Task: estimate the WC result for the Mg-Hf-Zn compound MgHf2Zn in #99.
Answer: volume per atom 19.5 Å3/atom

Q: What does PBEsol give for the titanium tantalum carbide TiTa3C2 in #156?
A: The calculated E_gap is 0.00 eV.

Q: What does PBEsol+DMFT give for Lu2HfIr3Co3In3 in Imm2 (remark: not the ground state)?
A: The maximum long-time d-shell magnetic moment in the paramagnetic phase is 0.620 Bohr magnetons, the max. instantaneous d moment is 1.528 Bohr magnetons and the effective mass enhancement is 2.118.

Task: estimate the r2SCAN result for the sodium magnesium mercury fluoride Na2MgHgF6 in #146 (+1% uniaxial strain along [1-100], other dimensions held) (remark: without LO-TO splitting).
Answer: ω_max(Γ) 455 cm-1

Task: estimate the LDA result for Al4 As3 Sb1 in #160.
Answer: C13 34.74 GPa, C33 137.8 GPa, C44 34.57 GPa, VRH Poisson's ratio 0.258, empirical Vickers hardness estimate 5.952 GPa and longitudinal sound velocity vl (polycrystalline) 5.522 km s⁻¹

Q: What does SOGGA give for VW3 in Fm-3m?
A: The formation energy from the elements is -0.09 eV atom⁻¹.

Task: estimate the rVV10 result for Mo2 Re1 S3 Se2 Te1 in #8.
Answer: density of states within about 0.4 eV of the Fermi energy 0.585 states/eV per atom, Hill-averaged shear modulus GH 23.24 GPa, aggregate Young's modulus Y (VRH) 58.20 GPa, Γ-point frequency of the computational cell's topmost phonon branch 373.6 cm-1 and VRH Poisson's ratio 0.252

Q: What does SevenNet-0 (machine-learned potential) give for Ag4 F1 H3 in #139 (remark: doubtful: it relaxed to a cell whose proportions differ from the given one's by over 8%)?
A: The formation energy from the elements is 0.06 eV atom⁻¹.

Q: What does HSE06 give for Bi2 Ge1 Se1 Te3 in #160 (+2.4% biaxial strain in the (11-20) plane)?
A: The calculated direct gap Eg,dir is 0.315 eV.

Task: estimate the rSCAN result for the Pd-Ni-Al compound PdNi2Al in #123.
Answer: net magnetization 0.20 μ_B/atom

Q: What does r2SCAN give for CrFeCoSi in F-43m (remark: without LO-TO splitting)?
A: The ω_max(Γ) is 337 cm-1.

Task: estimate the HSE06 result for InGaTe2 in I4/mcm.
Answer: volume per atom 30.7 Å3/atom

Task: estimate the PBEsol result for the rubidium sodium magnesium arsenide RbNaMg2As2 in #99.
Answer: incompressibility 23 GPa

Task: estimate the HSE12s result for Pt1 S1 Se3 Ti1 in #6.
Answer: calculated E_gap 0.54 eV

Q: What does PBEsol give for Y2Ir2Ga in Immm?
A: The incompressibility is 136 GPa.

Task: estimate the EAM (force field) result for the Al-Mo compound AlMo5 in #65.
Answer: softest optical mode frequency at q = 0 (negative if unstable) 152.5 cm-1

Q: What does PET-OMat-S (machine-learned potential) give for Al1 Ga1 In2 S2 Se4 in #1?
A: The incompressibility is 21 GPa.

Task: estimate the PBEsol result for the rubidium scandium selenide RbScSe2 in #164.
Answer: effective mass of electrons 0.68 m_e

Q: What does r²SCAN+D3(BJ) give for zinc blende magnesium selenide (+3% biaxial strain in the (001) plane)?
A: The E_strain is 5.958 meV per atom and the average in-plane stress (tensile positive) is 1.177 GPa.

Task: estimate the PET-OMat-S (machine-learned potential) result for Al2 N1 P1 in #156 (+0.8% biaxial strain in the (11-20) plane).
Answer: E_strain 1.460 meV per atom and average in-plane stress (tensile positive) 1.870 GPa

Q: What does r2SCAN give for Mg2Cd2HgSe5 in Imm2?
A: The volume per atom is 27.9 Å3/atom.

Task: estimate the PBEsol result for the sodium strontium lead iodide Na2SrPbI6 in #146 (remark: doubtful).
Answer: effective mass of electrons 1.19 m_e

Task: estimate the HSE06 result for Ag2O3 (silver sesquioxide) in #43 (+3% uniaxial strain along [001], other dimensions held).
Answer: mean nearest-neighbor separation 1.962 angstrom, minimum first-shell coordination distance d_min of Ag 1.938 angstrom and maximum distance from Ag to its first-shell neighbors 2.053 angstrom

Task: estimate the MACE-MPA-0 (machine-learned potential) result for the strontium aluminum gold sulfide SrAlAuS3 in #63.
Answer: softest optical mode frequency at q = 0 (negative if unstable) -116.7 cm-1

Q: What does PBEsol give for Al2 Au4 Bi1 Sb2 Sn3 in #121?
A: The volume per atom is 24.0 Å3/atom.

Q: What does GAM give for HfMnCoGe in F-43m (remark: without LO-TO splitting)?
A: The ω_max(Γ) is 281 cm-1.

Q: What does MACE-MPA-0 (machine-learned potential) give for ZrNbGe2Sb2 in P4mm (-2% biaxial strain in the (001) plane) (remark: without LO-TO splitting)?
A: The ω_max(Γ) is 247 cm-1.

Q: What does SevenNet-0+D3(BJ) (machine-learned potential) give for the gold indium telluride AuInTe2 in #1?
A: The volume per atom is 28.4 Å3/atom.

Task: estimate the rSCAN result for the yttrium aluminum germanide YAlGe in #189.
Answer: density of states within about 0.2 eV of the Fermi energy 0.316 states/eV per atom

Q: What does PBEsol+D3 give for chalcopyrite copper indium ditelluride?
A: The calculated E_gap is 0.18 eV.
When it is measured, the band gap is 0.95 eV.

Task: estimate the TM result for CsCl-type iron monosilicide (+1% biaxial strain in the (110) plane).
Answer: volume per atom 10.3 Å3/atom

Task: estimate the r2SCAN result for C1 Si5 in #44.
Answer: incompressibility 119 GPa